Task: estimate the AM05 result for 3R-copper indium oxide.
Answer: cell volume per atom 14 Å^3/atom
In the lab, it shows a volume of 13.60 Å³/atom (diffraction).

Q: What does HSE06@PBE give for Ge8SSe7 (Cm) (-2.25% uniaxial strain along [010], other dimensions held)?
A: The calculated E$_{g}$^dir is 1.254 eV.

Task: estimate the PET-OMat-S (machine-learned potential) result for NbSiC$_{2}$ (#156).
Answer: compression modulus 186 GPa

Q: What does PET-MAD-S 1.6 (machine-learned potential) give for Hf$_{5}$C$_{2}$Ge$_{2}$Sn (#160)?
A: The lowest zone-center optical phonon frequency (negative if imaginary) is -47.46 1/cm.

Q: What does DFT (r2SCAN) give for aluminium orthovanadate (#65)?
A: The cell volume per atom is 9 Å^3/atom.

Q: What does vdW-DF-C09 give for AlN (F-43m) (+2% biaxial strain in the (111) plane)?
A: The E$_{strained}$ − E$_{unstrained}$ is 12.08 meV atom⁻¹ and the mean in-plane stress (negative in compression) is 8.844 GPa.

Task: estimate the DFT (r2SCAN) result for La$_{2}$RuVO$_{6}$ (#123) (remark: doubtful).
Answer: total magnetic moment per atom 0.0 μ_B/atom

Q: What does MACE-MPA-0 (machine-learned potential) give for NiIn$_{3}$ (#71) (remark: without LO-TO splitting)?
A: The maximum zone-center phonon frequency (no LO-TO splitting) is 193 1/cm.

Task: estimate the r2SCAN+D3(BJ) result for TiSn$_{3}$Se$_{8}$ (#10) ((100) in-plane biaxial strain of +2.25%).
Answer: longest Sn bond length in the first coordination shell 2.735 Å and relative change in the (100) interplanar spacing -2.645 %

Q: What does PW91 give for PbSnS2 (Pmm2)?
A: The ΔH$_{f}$ is -0.6 eV per atom.

Task: estimate the DFT (PBEsol) result for AgCrS2 (R3m).
Answer: cell parameter a 3.476 Å, lattice parameter c 20.00 Å, mass density 5.334 g/cc, average nearest-neighbor distance 2.374 Å, minimum distance from Cr to its nearest neighbors 2.354 Å and longest Cr bond length in the first coordination shell 2.406 Å
Measurements on it find a = 3.488, c = 20.414 Å (4 K, diffraction).

Q: What does SevenNet-0 (machine-learned potential) give for Ba2NbZrO6 (P4/mmm) (remark: without LO-TO splitting)?
A: The maximum zone-center phonon frequency (no LO-TO splitting) is 583 1/cm.

Q: What does DFT (PBEsol) give for Ba$_{2}$TiOF$_{6}$ (#9) (-1.5% uniaxial strain parallel to [010])?
A: The cell volume per atom is 15 Å^3/atom.
In the lab, unstrained Ba2TiOF6 (Cc) shows a volume of 15.49 Å³/atom (diffraction).

Q: What does DFT (PBEsol) give for Ge$_{5}$SiN$_{8}$ (#166)?
A: The hole conductivity effective mass (directional harmonic mean) is 0.744 m₀.

Task: estimate the PBE0 result for In$_{2}$AlAs$_{2}$Sb (#156) (at 4 gigapascals).
Answer: calculated energy gap 1.0 eV

Q: What does DFT (PBEsol) give for FePt$_{2}$Mn (#47) (-2% uniaxial strain parallel to [010])?
A: The total magnetic moment per atom is 0.0 μ_B/atom.

Q: What does DFT (PBEsol) give for ZrSiC2 (P63mc)?
A: The cell parameter a is 3.356 Å, the lattice parameter c is 10.83 Å, the mass density is 4.507 g/cc and the average nearest-neighbor distance is 1.951 Å.

Q: What does DFT (PBE) give for Ru$_{9}$Pt (#187) (at 1.5 gigapascals)?
A: The N(E) within ~0.2 eV of E$_{F}$ is 0.868 states/eV per atom.

Task: estimate the DFT (LDA) result for CoNiGe$_{4}$ (#166).
Answer: ΔH$_{f}$ -0.1 eV per atom

Task: estimate the DFT (PBE) result for TaNbP$_{2}$ (#156).
Answer: N(E) within ~0.4 eV of E$_{F}$ 0.673 states/eV per atom

Task: estimate the SevenNet-l3i5 (machine-learned potential) result for Ba$_{2}$ZrSnO$_{6}$ (#225) (remark: without LO-TO splitting).
Answer: maximum zone-center phonon frequency (no LO-TO splitting) 759 1/cm

Q: What does SevenNet-l3i5 (machine-learned potential) give for a sheet of PbSn3O4 (remark: doubtful: it relaxed to a cell whose proportions differ from the given one's by over 8%)?
A: The ΔH$_{f}$ is -1.2 eV per atom.

Q: What does DFT (PBE) give for CuAuO2 (R-3m) (at 6 GPa)?
A: The total magnetic moment per atom is 0.3 μ_B/atom.

Task: estimate the SevenNet-0 (machine-learned potential) result for CdZnO$_{2}$ (#156) ((0001) in-plane biaxial strain of -0.5%).
Answer: E$_{strained}$ − E$_{unstrained}$ 0.324 meV atom⁻¹ and mean in-plane stress (negative in compression) -0.713 GPa